Within rev-vdW-DF2, Mo1 Te6 W2 in P-6m2, #187 is found to have a theoretical direct band gap of 0.929 eV.
C3 N1 Ti2 V2 in R-3m, #166 was studied in PBEsol, where its lowest zone-centre optic mode frequency (negative when imaginary) equals 170.0 cm-1.
Mg1 Rh1 Ru1 Zr1 in P-43m, #215 was studied in HSE06 (remark: doubtful: it includes the strain energy of another functional's geometry), where its E_f equals -0.74 eV atom⁻¹.
Ag2 Au2 Ga1 in P4/mbm, #127 (-1% uniaxial strain along [110]) was studied in PBEsol, where its volume equals 17.9 Å3/atom.
Within HSE06, CaSnN2 in P4/nmm is found to have a theoretical band-gap energy of 1.57 eV. When CaSnN2 (R-3m) is measured, the band gap is 2.3 eV (UV-vis diffuse reflectance).
Cd3 Se1 Sn1 Te3 in R3m, #160 was studied in LAK, where its orientationally averaged effective hole mass (harmonic average) equals 1.469 m₀.
Al1 Co2 Cu2 Ir1 in Imm2, #44 was studied in HSEsol, where its net spin moment equals 0.79 μ_B/atom.
CoNi2Li in P4/mmm was studied in WC, where its volume equals 11.1 Å3/atom.
Within BLYP, lithium pertechnetate in Cmcm, #63 is found to have an orientationally averaged effective hole mass (harmonic average) of 3.213 m₀.
Mg3 Si2 Y3 Zn1 in P-62m, #189 was studied in PBEsol, where its ρ equals 4.057 g/cm³, its average nearest-neighbor distance equals 2.827 angstrom, its cell parameter a equals 7.110 angstrom, its cell parameter along the c axis equals 4.311 angstrom and its average nearest-neighbor distance at the 9-coordinate Zn site equals 2.844 angstrom.
S2 Sc1 Sr1 in P4/mmm, #123 was studied in r2SCAN, where its ρ equals 3.643 g/cm³ and its average nearest-neighbor distance equals 2.815 angstrom.
Within LDA, O6 Pb1 Sn2 Sr1 in I-42m, #121 (+1.5% biaxial strain in the (100) plane) is found to have a theoretical direct band gap of 1.587 eV.
Within RS-DDH, PbGeSi4N8 in I-4 is found to have a theoretical band-gap energy of 3.49 eV.
Pt2Si in I4/mmm was studied in LDA, where its density of states N(E) averaged over approximately EF ± 0.2 eV equals 0.252 states/eV per atom and its average electron speed at the Fermi level equals 10.46 10⁵ m/s.
Pb3 S5 Sn1 Zn1 in R3m, #160 was studied in PBEsol, where its E_f equals -0.49 eV atom⁻¹.
Cr1 Ga1 in Pm-3m, #221 was studied in HSE06, where its maximum site-projected spin moment equals 3.683 μ_B.